Simulation summary

* In2SSeTe (Cm): GGA-PBEsol average volume per atom 30 Å³ per atom
* RbAuH<sub>2</sub>I<sub>4</sub> (I222, no. 23): MACE-MPA-0 (machine-learned potential) ΔE<sub>f</sub> -0.5 eV/atom
* CaSc<sub>2</sub>Pt<sub>3</sub> (P4/mmm, no. 123): HSE12s average volume per atom 19 Å³ per atom
* SrY3Zn2 (P4/mmm): revTPSS average DOS within approximately ±0.2 eV of the Fermi level 1.448 states/eV per atom
* β-carborundum: PET-OMAD-S (machine-learned potential) average volume per atom 10 Å³ per atom [measured: volume 10.35 Å³/atom (diffraction)]
* CsCaInBr2Cl4 (C2): GGA-PBEsol (remark: doubtful) m<sub>h</sub>* (harmonic average over directions) 6.737 m0
* W<sub>2</sub>VMo (Fm-3m, no. 225), at the lattice parameters of Nb<sub>2</sub>VMo: r²SCAN average distance from each atom to its closest neighbor 2.761 angstrom, ⟨d<sub>NN</sub>⟩ (W site, 8-fold coordination) 2.761 angstrom
* Cs<sub>2</sub>ZrF<sub>6</sub> (caesium hexafluorozirconate) (P-3m1, no. 164): GGA-PBEsol calculated E<sub>g</sub>^dir 7.117 eV
* SrLaPt2As2 (P-3m1): SCAN (remark: doubtful: it includes the strain energy of another functional's geometry) ΔE<sub>f</sub> -1.4 eV/atom
* L10 VPt, (100)-plane biaxial strain: +4.5%: vdW-DF2 calculated electronic band gap 0.0 eV
* Ti3Ag (Pm-3n), -3% biaxial strain in the (001) plane: GGA-PBEsol calculated electronic band gap 0.0 eV
* SnSSe (I4<sub>1</sub>md, no. 109), +1.5% strain applied along the [110] axis: PET-MAD-S 1.6 (machine-learned potential) total energy per atom referenced to zero strain 0.713 meV/atom, uniaxial stress (tension positive) 0.635 GPa
* AgHg<sub>2</sub>InTe<sub>2</sub>Se<sub>2</sub> (Fmm2, no. 42): LC-ωPBE calculated electronic band gap 4.8 eV
* SrCoSi (P4/nmm, no. 129): MS-B86bl calculated electronic band gap 0.0 eV
* SiSn (R-3m): GGA-PBEsol average volume per atom 27 Å³ per atom
* Ni2In3 (P-3m1): r2SCAN+rVV10 average DOS within approximately ±0.2 eV of the Fermi level 0.309 states/eV per atom
* Zr<sub>4</sub>In<sub>2</sub>BC (P-3m1, no. 164): MACE-MPA-0 (machine-learned potential) elastic tensor component C<sub>44</sub> 59.99 GPa, Poisson's ratio (Hill) 0.281, aggregate compressional wave velocity V<sub>P</sub> 5.188 km/s, v<sub>t</sub> (polycrystal) 2.862 km/s, elastic-constant Debye temperature T<sub>D</sub> 357.4 K
* WCu<sub>4</sub>Al<sub>3</sub> (P4/mmm, no. 123): optB88-vdW average volume per atom 13 Å³ per atom
* YScAlN<sub>3</sub> (P3m1, no. 156), +2% strain applied along the [0001] axis: DFT-LDA (remark: doubtful: the gap is so narrow that the bands may be inverted) conduction-band effective mass 0.26 m0
* Sr2BN2Cl (R-3m): GGA-PBEsol (remark: doubtful: two programs disagree under PBEsol) average κ<sub>L</sub> at room temperature 4.931 W m⁻¹ K⁻¹, lattice contribution to the thermal conductivity normal to the c axis at room temperature 5.913 W m⁻¹ K⁻¹, c-axis lattice thermal conductivity at room temperature 2.966 W m⁻¹ K⁻¹, directionally averaged lattice thermal conductivity at room temperature without isotope scattering 5.003 W m⁻¹ K⁻¹
* RbN<sub>3</sub> (rubidium azide) (R-3m, no. 166): GGA-PBEsol (remark: without LO-TO splitting) highest Γ-point phonon frequency 2151 1/cm [measured: RbN3 (I4/mcm): highest zone-centre phonon 2008 cm⁻¹ (infrared)]
* Fr<sub>2</sub>TlInCl<sub>6</sub> (Fm-3m, no. 225): GGA-PBEsol lowest optical phonon frequency at Γ (imaginary shown as negative) -27.60 1/cm, average ε<sub>∞</sub> 3.562, orientationally averaged refractive index in the long-wavelength limit 1.887, optical birefringence (extraordinary minus ordinary) 0.000
* LaCeIr2Ga6 (Amm2), +2% biaxial strain in the (001) plane, other dimensions held: GGA-PBEsol average DOS within approximately ±0.2 eV of the Fermi level 1.065 states/eV per atom, total energy per atom referenced to zero strain 9.469 meV/atom, half-trace of the in-plane stress tensor (compression negative) 3.655 GPa
* monoclinic ordered In$_{0.5}$Ga$_{0.5}$S$_{0.25}$Te$_{0.25}$Se$_{0.5}$ (Pm, #6): HSE06+D3(BJ) calculated electronic band gap 1.2 eV
* Ti2RhPtAl2 (P-6m2): WC average DOS within approximately ±0.2 eV of the Fermi level 0.564 states/eV per atom
* CaHOBr (P6<sub>3</sub>mc, no. 186): HSE calculated electronic band gap 5.7 eV
* CdPd<sub>2</sub>Cu (Fm-3m, no. 225): r²SCAN average volume per atom 15 Å³ per atom
* YCo<sub>3</sub>B<sub>2</sub> (P6/mmm, no. 191), at p = 20 GPa: r²SCAN unit-cell edge length a 4.881 angstrom, cell length c 2.871 angstrom, mass per unit volume 8.054 g/cm3, average distance from each atom to its closest neighbor 2.146 angstrom, minimum distance from Co to its nearest neighbors 2.011 angstrom, maximum distance from Co to its first-shell neighbors 2.011 angstrom [measured: YCo3B2 (P6/mmm) at ambient pressure: a = 5.031, c = 3.036 Å (polycrystal, powder XRD)]
* SiGe (Amm2, no. 38), applied [100]–[001] shear of +4.5%: GGA-PBEsol (remark: without LO-TO splitting) highest Γ-point phonon frequency 474 1/cm [measured: Si0.5Ge0.5 (diamond-type random alloy, Fd-3m): highest zone-centre phonon 490 cm⁻¹ (film, 300 K, Raman scattering)]
* InP (indium monophosphide): HSE calculated electronic band gap 1.4 eV [measured: band gap 1.35 eV (sphalerite, at Γ)]
* Zr<sub>2</sub>PdSi<sub>2</sub> (Immm, no. 71): BEEF-vdW ΔE<sub>f</sub> -0.9 eV/atom
* CdGa<sub>4</sub>Sb<sub>4</sub>Te (R3m, no. 160): PET-OMat-S+D3(BJ) (machine-learned potential) lowest optical phonon frequency at Γ (imaginary shown as negative) 23.70 1/cm